First-principles data

GdAgO [P4/nmm] | MACE-MPA-0 (machine-learned potential) | average volume per atom 19 Å³ per atom
CuNiSb2Sr2 [P-6m2], under biaxial strain of -2.4% in the (0001) plane | DFT-PBEsol | average volume per atom 24 Å³ per atom
Y2ZnAl [Imm2] | DFT-PBEsol | average volume per atom 22 Å³ per atom
CsKSSb2Se3 [P1] | DFT (LDA) | average volume per atom 33 Å³ per atom
BiLu2O8Sb [C2] | r2SCAN+rVV10 | average volume per atom 12 Å³ per atom
Cs4Li2Na2Se3Te [Fmm2], under 3 GPa pressure | PET-OMat-S (machine-learned potential) | average volume per atom 30 Å³ per atom
A15 Zr3Sn [Pm-3n] | SevenNet-l3i5 (machine-learned potential) | average volume per atom 23 Å³ per atom [experimental value: volume 22.31 Å³/atom (diffraction)]
chalcopyrite CuGaTe2 [I-42d], [001] axis strained uniaxially by -0.75% | DFT-HSE06 | average volume per atom 28 Å³ per atom
GeSi [Fmmm], under 1 GPa pressure | GFN1-xTB (tight binding) | average volume per atom 24 Å³ per atom
Bi3ClO4 [P4/mmm] | BEEF-vdW | average volume per atom 18 Å³ per atom [experimental value: Bi3ClO4 (C2/c): volume 18.66 Å³/atom (293 K, diffraction)]
CaMgGa2Al [I-4m2] | DFT-PBEsol | average volume per atom 21 Å³ per atom
Ba4PPt [P2/m], under biaxial strain of +1% in the (010) plane | DFT-r2SCAN | average volume per atom 50 Å³ per atom